## CdZn2SSe2 in I-4m2, No. 119, at the lattice parameters of MgZn2SSe2
DD-r2SCANH results
theoretical min. direct gap: 2.522 eV

## Fr4Au4Se3S in Imm2, at 3 GPa
DD-RSH-CAM+SOC results
theoretical min. direct gap: 3.325 eV

## BiSbOS2 in Ima2, No. 46
PBEsol results
theoretical min. direct gap: 1.239 eV

## PdTeO3 in P21/m, No. 11, biaxial ε∥ = +1%, (001) plane
LDA results
theoretical min. direct gap: 0.836 eV

## cubic perovskite CsCaBr3 in Pm-3m, +1% uniaxial strain along [001], other dimensions held
LDA results
theoretical min. direct gap: 4.393 eV

## BaSrTe2 in R3m, No. 160, at the lattice parameters of BaCaTe2
HSE06 results
theoretical min. direct gap: 2.881 eV

## Cd2SnO4 in C2/m
r²SCAN results
theoretical min. direct gap: 1.108 eV

## ferroelectric LiTaO3 in R3c
r2SCANh results
theoretical min. direct gap: 5.193 eV
measured: smallest direct gap = 4.9 eV (298 K)

## In3Ga5P2As6 in R3m, No. 160, biaxial ε∥ = +1.6%, (0001) plane
mBEEF results
theoretical min. direct gap: 0.198 eV

## Sr6Ca2N4Se in R3m, +0.8% biaxial strain in the (0001) plane
PBEsol results
theoretical min. direct gap: 0.336 eV

## BaSrSn2N4 in I-4, No. 82
PBEsol results
theoretical min. direct gap: 1.249 eV

## ZrRu2Si in Fm-3m, No. 225
MS-B86bl results
theoretical min. direct gap: 0.621 eV

## Al2GeS in I-42d, No. 122, biaxial ε∥ = -1%, (110) plane
SG4 results
theoretical min. direct gap: 1.251 eV

## TaNO in C2/m, +2.4% biaxial strain in the (100) plane, other dimensions held
PBEsol results
theoretical min. direct gap: 2.237 eV
measured: unstrained TaNO (C2/m): smallest direct gap = 2.59 eV (powder, optical)

## Sc2S3 in R-3c, No. 167, biaxial ε∥ = -0.8%, (11-20) plane
r2SCAN+rVV10 results
theoretical min. direct gap: 2.013 eV
measured: unstrained Sc2S3 (Fddd): band gap = 2.8 eV

## B3 BeSe, under an applied pressure of 20 GPa
PBEsol+D3(BJ) results
theoretical min. direct gap: 4.877 eV
measured: BeSe (zincblende, F-43m) at ambient pressure: smallest direct gap = 5.5 eV (direct gap at zone centre)

## Hg3CdS4 in P-43m, No. 215
r²SCAN results
theoretical min. direct gap: 0.212 eV

## YRhTe in F-43m, No. 216, biaxial ε∥ = -1.6%, (111) plane
r2SCAN0 results
theoretical min. direct gap: 1.713 eV

## Ca3AlGa2Si2NbO14 in C2, No. 5, [100] axis strained uniaxially by -0.5%
r²SCAN results
theoretical min. direct gap: 4.363 eV

## CsRbYInO4 in P2/m
DD-RSH-CAM results
theoretical min. direct gap: 5.593 eV

## H3SBr in R3m, +3% uniaxial strain along [1-100]
HSE06+D3 results
theoretical min. direct gap: 5.664 eV
E_strained − E_unstrained: 0.824 meV/atom
applied uniaxial stress (σ > 0 for tension): 0.576 GPa

## Zn6S5Te in Cm, No. 8, +2% [010] uniaxial strain, lateral dimensions fixed
HSE06 results
theoretical min. direct gap: 1.873 eV
E_strained − E_unstrained: 3.097 meV/atom
applied uniaxial stress (σ > 0 for tension): 2.284 GPa

## In4AlAsSb4 in R3m, No. 160
HSE06 results
theoretical min. direct gap: 0.167 eV

## Hf2ZrSSe5 in Cm, -1% biaxial strain in the (001) plane
HSE06+D3 results
theoretical min. direct gap: 1.984 eV
E_strained − E_unstrained: 2.420 meV/atom
average in-plane normal stress (+ tensile, − compressive): -1.466 GPa